DFT results

Compound & Space group & Case & Theory & Remark & Result & measured \\
\hline
Zn$_{3}$MnTe$_{4}$ & R3m, rhombohedral & spins up-up-down & HSE & - & calculated energy gap 2.30 eV & - \\
TiFe6Ge4Si2 & P6/mmm & -1.5% uniaxial strain along [1-100] & r²SCAN & doubtful: this method may have relaxed the cell to another structure than the given one & ΔE vs. the undeformed cell 2.022 meV per atom; applied uniaxial stress (σ > 0 for tension) -3.333 GPa & - \\
In$_{2}$PdNi & Pmm2, orthorhombic & - & r²SCAN & - & volume 16.3 Å3/atom & - \\
W3Si5C8 & P3m1 & - & SevenNet-l3i5 (machine-learned potential) & without LO-TO splitting & highest phonon wavenumber at q = 0 (without LO–TO splitting) 888 1/cm & - \\
In$_{6}$AgNiPd$_{4}$ & I4/mmm, tetragonal & - & GGA-PBEsol & - & stiffness matrix element C33 143.8 GPa; stiffness matrix element C44 47.43 GPa; Poisson's ratio ν$_{H}$ in the Hill approximation 0.391; longitudinal sound speed in the polycrystalline material 3.961 km s⁻¹; shear sound speed (polycrystalline) 1.675 km s⁻¹; Debye temperature derived from elastic moduli 218.7 K & - \\
C-type lutetium pyrosilicate & - & +3.38% shear strain between [001] and [010] & GGA-PBEsol & - & calculated energy gap 4.63 eV & unstrained Lu2Si2O7 (C2/m): optical gap 7.15 eV (10 K, exciton peak in synchrotron VUV luminescence excitation) \\
WTa3Co7Cu & P3m1 & - & mBEEF & - & total magnetic moment per atom 0.78 Bohr magnetons per atom & - \\
CuPdV$_{2}$ & P4/mmm, tetragonal & - & r²SCAN & - & lattice parameter a 3.631 angstrom; c-axis lattice parameter 3.971 angstrom; D$_{calc}$ 8.622 g cm⁻³; mean nearest-neighbor separation 2.567 angstrom; min. V–1NN distance 2.567 angstrom; d$_{max}$ from V to its first coordination shell 2.690 angstrom & - \\
C$_{4}$H$_{8}$N$_{10}$O$_{8}$ & P$\bar{1}$, triclinic & - & r2SCAN+D3(BJ) & without LO-TO splitting & highest phonon wavenumber at q = 0 (without LO–TO splitting) 3470 1/cm & - \\
Nb2VSi2 & P4/mbm & - & SCAN+rVV10 & - & spectral reflectance at 589 nm 52.05 %; refractive index at 589 nm 3.245; imaginary part of the refractive index at 589 nm 3.008; refractive index at 193 nm 2.170; imaginary part of the refractive index at 193 nm 2.304 & - \\
Sc$_{2}$GeTe & I$\bar{4}$2d, tetragonal & - & r2SCANh & - & calculated direct gap E$_{g}$,dir 1.156 eV & - \\
C6H10Br2HgN2S4 & P-1 & - & PET-MAD-S 1.6+D3(BJ) (machine-learned potential) & - & volume 14.0 Å3/atom & volume 14.02 Å³/atom (293 K, diffraction) \\
Zn$_{6}$RhMn & Fm$\bar{3}$m, cubic & - & GGA-PBEsol & - & volume 13.2 Å3/atom & - \\
MnFeSe2 & P-4m2 & +3% uniaxial strain along [001] & r2SCAN+D3(BJ) & - & average strain perpendicular to the loading direction -0.220 % & - \\
Al$_{3}$Pt$_{2}$Ta & P4/mmm, tetragonal & - & SCAN & - & electronic density of states near the Fermi level (within about 0.2 eV) 0.386 states/eV per atom & - \\
Cu$_{2}$NiTaTi & P4/nmm, tetragonal & -3.6% biaxial strain in the (110) plane & r²SCAN & - & strain perpendicular to the (110) plane 3.319 % & - \\
C$_{6}$H$_{8}$N$_{10}$O$_{10}$ & P$\bar{1}$, triclinic & at 3 GPa & r2SCAN+D3(BJ) & - & effective mass of electrons 3.93 m0 & - \\
Sn4Ge4SeSTe6 & No. 6 & - & PBE0 & - & calculated direct gap E$_{g}$,dir 1.231 eV & - \\
PbGeTe$_{6}$ & P4/mmm, tetragonal & +2.4% biaxial strain in the (110) plane & MACE-MPA-0 (machine-learned potential) & - & volume 33.0 Å3/atom & - \\
AlInPSb & P2$_{1}$/m, monoclinic & +1% biaxial strain in the (001) plane & SG4 & - & electronic density of states near the Fermi level (within about 0.2 eV) 0.333 states/eV per atom & - \\
AlCd$_{7}$ & Fm$\bar{3}$m, cubic & - & r²SCAN & - & volume 21.2 Å3/atom & - \\
CdRbCl$_{2}$Br & P4/mmm, tetragonal & - & HSE & - & heat of formation -1.50 eV/atom & - \\
Ni$_{2}$Mn$_{3}$RhFe$_{2}$ & R3m, rhombohedral & - & GGA-PBEsol & doubtful & electronic density of states near the Fermi level (within about 0.2 eV) 1.247 states/eV per atom; spin polarization around the Fermi energy -9.86 %; max. atomic spin moment m$_{s}$ 1.739 μB & - \\
Mg$_{2}$CdS$_{2}$Se & R3m, rhombohedral & - & PET-OMAD-S (machine-learned potential) & - & bulk modulus K 53 GPa & - \\
CoZnSe$_{2}$ & P$\bar{4}$m2, tetragonal & - & HSE & - & total magnetic moment per atom 0.00 Bohr magnetons per atom & - \\
Ba4AsS3 & Pm-3m & - & PET-MAD-S 1.6 (machine-learned potential) & - & G$_{H}$ 24.77 GPa; polycrystalline Young's modulus (Hill) 61.59 GPa; stiffness matrix element C11 81.47 GPa; stiffness matrix element C12 19.24 GPa; stiffness matrix element C44 21.25 GPa; Poisson's ratio ν$_{H}$ in the Hill approximation 0.243 & - \\
Ir$_{2}$Ti$_{3}$Ta$_{3}$ & R32, rhombohedral & on the lattice of Zr3Ti3Ir2 & HSE & - & calculated energy gap 0.00 eV & - \\
NbMo3CN3 & P3m1 & - & r²SCAN & - & heat of formation -0.56 eV/atom & - \\
InRbAs & C2/m, monoclinic & - & r2SCANh & - & calculated direct gap E$_{g}$,dir 1.357 eV & - \\
GaZnNiRh & F$\bar{4}$3m, cubic & +3.6% biaxial strain in the (110) plane & r²SCAN & - & calculated energy gap 0.00 eV & - \\
Sc$_{4}$SSe$_{3}$Te$_{2}$ & R3m, rhombohedral & - & r2SCAN+D3(BJ) & - & D$_{calc}$ 4.587 g cm⁻³; mean nearest-neighbor separation 2.691 angstrom; lattice parameter a 3.926 angstrom; c-axis lattice parameter 57.27 angstrom; mean radius of the first coordination shell around the scandium site 2.750 angstrom & - \\
Nb$_{2}$FeS$_{6}$ & Cm, monoclinic & - & r2SCAN+rVV10 & - & volume 18.3 Å3/atom & - \\